Formula & Space group & System & experiment & Functional & Remark & Result \\
\hline
fergusonite gadolinium orthoniobate & - & - & - & DFT-HSE06 & - & reciprocal of the direction-averaged inverse hole effective mass 1.578 m₀; maximum spin magnetic moment on a single atom 6.882 μB \\
Ca2ZrO4 & Pbam & (100) surface, 8.5 Å film & - & DFT-HSE06 & - & mean distance to the closest neighbouring atom 2.126 Å; slab thickness between the outermost nuclei 8.037 Å; minimum nearest-neighbour distance 1.955 Å \\
AlMoNb$_{2}$ & Fm$\bar{3}$m & - & - & DFT-r2SCAN & - & a-axis lattice constant 6.450 Å; density 7.644 g/cm^3; mean distance to the closest neighbouring atom 2.793 Å; mean Al–neighbor distance (8 nearest neighbors) 2.793 Å \\
La$_{3}$NiRh$_{2}$Sn$_{3}$ & P$\bar{6}$2m & - & - & DFT-PBEsol & without LO-TO splitting & highest phonon wavenumber at q = 0 (without LO–TO splitting) 193 cm^-1 \\
ClGa$_{4}$La$_{3}$ & I4/mcm & point defect S$_{\mathrm{Cl}}$, 1 out of 4 & - & DFT-PBEsol & - & density of states N(E) averaged over approximately E$_{F}$ ± 0.4 eV 0.397 states/eV per atom \\
MnPdTe & R3m & - & - & DFT-PBEsol & - & density of states N(E) averaged over approximately E$_{F}$ ± 0.4 eV 0.308 states/eV per atom; maximum spin magnetic moment on a single atom 4.179 μB \\
AlGa$_{3}$NP$_{3}$ & Pmm2 & point defect Ge$_{\mathrm{Al}}$, 1 out of 4 & - & DFT-r2SCAN & - & substitution energy 2.05 eV \\
HO$_{2}$SrV & P4/mmm & point defect Ni$_{\mathrm{V}}$, 1 out of 8 & - & DFT-PBEsol & doubtful & density of states N(E) averaged over approximately E$_{F}$ ± 0.4 eV 0.431 states/eV per atom; spin polarization around the Fermi energy 23.19 %; total magnetic moment per cell 7.977 μB; maximum spin magnetic moment on a single atom 1.142 μB \\
RuTa$_{11}$ & Immm & (001) surface plane, slab thickness = 20.6 Å & - & DFT-HSE06 & - & density of states N(E) averaged over approximately E$_{F}$ ± 0.2 eV 0.810 states/eV per atom \\
MnPt$_{2}$Zr & I$\bar{4}$m2 & - & - & DFT-PBEsol & - & a-axis lattice constant 3.912 Å; c-axis lattice parameter 8.246 Å; density 14.12 g/cm^3; mean distance to the closest neighbouring atom 2.766 Å; minimum nearest-neighbour distance 2.766 Å \\
TiCoNi2Al2 & Cmmm & (010) surface, 12.4 Å film & - & DFT-PBEsol & - & surface formation energy 1.59 J/m2 \\
AlLaSi$_{2}$ & P$\bar{3}$m1 & (11$\bar{2}$0) surface plane, slab thickness = 10.4 Å & - & DFT-HSE06 & - & computed E$_{gap}$ 0.00 eV \\
Hf$_{2}$Ni$_{2}$Sn & P4$_{2}$/mnm & (100) surface plane, slab thickness = 14.0 Å & - & r2SCAN+rVV10 & - & density of states N(E) averaged over approximately E$_{F}$ ± 0.4 eV 0.557 states/eV per atom \\
YScPt2 & P21/m & Pd substituting for Pt (10-fold site), 1 in 16 & - & MACE-MPA-0 (machine-learned potential) & - & substitution energy 0.64 eV \\
CaMnRuSi$_{2}$ & I$\bar{4}$m2 & (100) surface plane, slab thickness = 6.0 Å & - & DFT-HSE06 & - & density of states N(E) averaged over approximately E$_{F}$ ± 0.2 eV 0.413 states/eV per atom; maximum spin magnetic moment on a single atom 4.016 μB \\
Cl$_{2}$HgSSb$_{2}$Se & Cm & - & - & DFT-PBEsol & - & mean Se–neighbor distance (3 nearest neighbors) 2.729 Å; mean S–neighbor distance (3 nearest neighbors) 2.609 Å \\
gallium(II) oxide & Immm & (010) surface plane, slab thickness = 7.9 Å & - & PBEsol+D3 & doubtful: it includes the strain energy of another functional's geometry & surface formation energy 0.83 J/m2 \\
titanium(I) fluoride & - & point defect Cl$_{\mathrm{F}}$ in a sheet, 1 out of 18 & - & DFT-PBEsol & - & density of states N(E) averaged over approximately E$_{F}$ ± 0.4 eV 0.400 states/eV per atom \\
wolframite InTaO4 & P2/c & - & bulk modulus = 179 GPa (powder, X-ray diffraction under pressure) & DFT-PBEsol & - & B$_{0}$ 181 GPa \\
CaCo$_{4}$Sn$_{6}$ & I$\bar{4}$2m & - & - & r2SCAN+rVV10 & - & V/N 18.6 Å³ per atom \\
AuMg$_{2}$Pd$_{3}$Zn$_{10}$ & Cm & - & - & BEEF-vdW & doubtful: it includes the strain energy of another functional's geometry & ΔE$_{mix}$ vs. Immm MgPd$_{2}$Zn$_{5}$ and Immm MgAu$_{2}$Zn$_{5}$ 1.339 meV/atom \\
O$_{3}$S$_{3}$Si$_{2}$Sr$_{2}$ & Fmmm & - & - & DFT-PBEsol & - & E$_{f}$ -1.70 eV/atom \\
Al$_{4}$Co & I4/mmm & point defect Ga$_{\mathrm{Al}}$ (12-fold site), 1 out of 36 & - & DFT-r2SCAN & - & substitution energy 0.14 eV \\
MgBrAt & C2/m & sheet, 2 layers & - & r2SCAN+D4+SOC & - & electron affinity 2.51 eV \\
potassium monouranate & I4/mmm & - & - & MGGAC & - & computed minimum vertical band gap 2.179 eV \\
As$_{4}$Cs$_{4}$CuNi$_{3}$ & P1 & - & - & DFT-HSE06 & doubtful: it includes the strain energy of another functional's geometry & ΔE$_{mix}$ vs. C2/m CsCuAs and C2/m CsNiAs 2.926 meV/atom \\
Ag$_{2}$Pd$_{3}$Sn & P2/m & (001) surface plane, slab thickness = 20.8 Å & - & DFT-HSE06 & - & density of states N(E) averaged over approximately E$_{F}$ ± 0.2 eV 0.261 states/eV per atom \\
MgGa2Al2 & I4/mmm & (100) surface, 10.3 Å film & - & DFT-HSE06 & - & computed E$_{gap}$ 0.00 eV \\
AlCuPt$_{2}$ & P4/mmm & point defect In$_{\mathrm{Pt}}$, 1 out of 16 & - & DFT-r2SCAN & - & substitution energy 1.68 eV \\
CuGa$_{7}$Te$_{9}$ & P1 & near configuration & - & PET-OMat-S (machine-learned potential) & doubtful: the cells may differ in a second way, such as a distortion that only some of them made, so their differences needn't come from the stated change & defect–defect interaction energy (negative if attractive) -1.765 eV \\
CClO$_{2}$Pb & C2/m & (110) surface plane, slab thickness = 8.3 Å & - & DFT-r2SCAN & - & electron affinity 3.32 eV \\
AsSbY$_{2}$ & P6$_{3}$/mmc & (11$\bar{2}$0) surface plane, slab thickness = 10.4 Å & - & DFT-PBEsol & - & density of states N(E) averaged over approximately E$_{F}$ ± 0.2 eV 0.358 states/eV per atom \\